First-principles data

GaAlAsSb [P3m1, #156], (11-20) surface plane, film 8.4 angstroms in thickness by HSEsol → calculated VBM–CBM gap 1.57 eV
theta-Al2O3, (110) surface plane, film 5.7 angstroms in thickness by DFT-LDA → calculated VBM–CBM gap 3.85 eV [measured: bulk Al2O3 (θ, C2/m): band gap = 7.4 eV]
Bi2Pd [I4/mmm, #139], (100) surface plane, film 6.7 angstroms in thickness by GGA-PBEsol → calculated VBM–CBM gap 0.00 eV [measured: bulk Bi2Pd (β, I4/mmm): band gap = 0 eV (a metal, no gap)]
SnSi2 [Imm2, #44], (010) surface plane, 6.1 Å layer with hydrogen surface passivation by GGA-PBEsol → calculated VBM–CBM gap 1.02 eV
Cu2AlGaS4 [I-4, #82] by GGA-PBEsol → calculated VBM–CBM gap 1.26 eV
chalcopyrite AgGaS2, (110) surface plane, film 12.0 angstroms in thickness by PBE0@PBE → calculated VBM–CBM gap 3.50 eV [measured: bulk AgGaS2 (I-42d): band gap = 2.65 eV]
HfTi3O8 [P3m1] by HSE → calculated VBM–CBM gap 4.97 eV
LiScO2 [P41212, #92], (001) surface plane, film 4.9 angstroms in thickness by rSCAN → calculated VBM–CBM gap 3.65 eV
3R-MoTe2 by DFT-LDA → calculated VBM–CBM gap 0.72 eV [measured: MoTe2 (phase not stated): band gap = 1.0 eV (bulk)]
GeGa2Te4 [R3m, #160], atomically thin sheet, layer number N = 1 by r²SCAN → calculated VBM–CBM gap 0.00 eV
SiGeN2O [Cc, #9] by r²SCAN → calculated VBM–CBM gap 4.18 eV
As2Te3, atomically thin sheet by PBE+D3(BJ) → calculated VBM–CBM gap 0.91 eV
HfTiO4 [Pc] by PBE+rVV10L → calculated VBM–CBM gap 2.84 eV [measured: HfTiO4 (orthorhombic, Pbcn): optical gap = 3.42 eV (film, annealed, indirect allowed transition, XPS Hf:Ti 0.38:0.62, optical absorption)]
vacancy-ordered double perovskite Cs2SnCl6 by HSE06@PBE → calculated VBM–CBM gap 3.99 eV [measured: optical gap = 4.66 eV (diffuse reflectance)]
Na2AuSb [Cmcm, #63] by optB88-vdW → calculated VBM–CBM gap 0.48 eV
Mo4S3Te2Se3 [Pm, #6] by GW (G0W0@PBE) → calculated VBM–CBM gap 1.02 eV